Computed values

Formula  Symmetry  Functional  Mean atomic volume [Å³/atom]  experiment
sodium beryllium hydride (Na2BeH4)  P2_1/m, no. 11  r2SCAN+rVV10  11.4  -
Pt5Ga  P63/mcm  r²SCAN  15.1  -
cerium nitride (CeN)  Fm-3m, no. 225  r2SCAN+rVV10  16.2  volume = 15.73 Å³/atom (diffraction)
AcPtSi  I41md  r²SCAN  23.8  -
NiAs-type IrSb  -  r²SCAN  19.5  -
UCu4Al8 intermetallic  I4/mmm, no. 139  r²SCAN  15.1  -
Au2Hg2Pb intermetallic  I4/mmm, no. 139  r²SCAN  23.2  -
rhodium tantalum fluoride (RhTaF8)  P-1, no. 2  r2SCAN+rVV10  13.6  -